Computed values

[DFT (r2SCAN)] tetragonal Zr₄Fe₄Si₇ in I4/mmm, No. 139: net magnetization = 0.0 μB/atom
[DFT (r2SCAN)] β-V₂O(PO₄) in I4₁/amd, No. 141: net magnetization = 0.6 μB/atom [lab value: VP0.5O2.5 (alloy, C2/c): saturation moment per atom = 0.0675 μB (2 K, magnetisation)]
[r2SCAN+U] orthorhombic BaMn₃(PO₄)₃ in Imma, No. 74: net magnetization = 0.7 μB/atom
[r2SCAN+U] rhombohedral Ba₂MnB₆O₁₂ in R3̄, No. 148: net magnetization = 0.2 μB/atom
[r2SCAN+rVV10] Pt2CrS6 in C2/m: net magnetization = 0.3 μB/atom
[DFT (r2SCAN)] perovskite CuSeO3 in Pnma: net magnetization = 0.2 μB/atom [lab value: saturation moment per atom = 0.14 μB (powder, magnetometry)]
[DFT (r2SCAN)] orthorhombic V₅Ge in Cmmm, No. 65: net magnetization = 0.0 μB/atom
[r2SCAN+rVV10] monoclinic PtV₂S₆ in C2/m, No. 12: net magnetization = 0.0 μB/atom
[DFT (r2SCAN)] 6H-perovskite Ba₃LaIr₂O₉: net magnetization = 0.1 μB/atom
[DFT (r2SCAN)] trigonal Cr₂Te₃ (dichromium tritelluride) in P3̄1c, No. 163: net magnetization = 1.2 μB/atom [lab value: net moment = 0.8 μB/atom (from magnetisation measurements)]
[DFT (r2SCAN)] orthorhombic MnTaV₂O₈ in Cmmm, No. 65: net magnetization = 0.5 μB/atom
[DFT (r2SCAN)] tetragonal RuIrO₄ in I4₁md, No. 109: net magnetization = 0.0 μB/atom
[r2SCAN+U+rVV10] triclinic CsMoH₂Br₈ in P1̄, No. 2: net magnetization = 0.1 μB/atom
[r2SCAN+U] tetragonal Sr₂MnO₃Cl in P4/nmm, No. 129: net magnetization = 0.6 μB/atom
[r2SCAN+rVV10] rhombohedral BaCaPdAl in R3m, No. 160: net magnetization = 0.2 μB/atom
[r2SCAN+U] monoclinic NiAu₂F₈ in P2₁/c, No. 14: net magnetization = 0.0 μB/atom